| crystal | space group | system | functional | remark | result | experiment |
|---|---|---|---|---|---|---|
| BaCrCuO5Y | P4mm | - | LDA+U | - | net magnetic moment 0.36 μB/atom | - |
| N8Si3Zr3 | R-3m | - | SevenNet-0 (machine-learned potential) | - | bulk modulus 238 GPa | - |
| lanthanum cobalt aluminum oxide (La2CoAlO6) | P4/mmm | - | DFT (PBE) | doubtful | density of states within about 0.2 eV of the Fermi level 0.196 states/eV per atom | - |
| rock-salt FRb | - | - | RPBE | - | volume 25.6 Å³/atom | volume 22.43 Å³/atom (diffraction) |
| orthorhombic SbZn | - | +1% uniaxial strain along [100] | r2SCAN meta-GGA | - | energy relative to the unstrained cell 0.611 meV/atom; uniaxial stress, positive in tension 0.790 GPa | - |
| Cd3O8Sc2Si | Cm | - | DFT (PBE) | - | mean electron effective mass 0.26 m_e | - |
| tantalum vanadium oxide (TaVO5) | P2/m | at 10 GPa | r2SCAN meta-GGA | - | longest distance from O to its first shell of neighbours 2.054 Å; change in volume -7.956 % | - |
| TiSiO4 | Pmc21 | - | DFT (PBE) | without LO-TO splitting | highest zone-center phonon frequency 1144 cm-1 | - |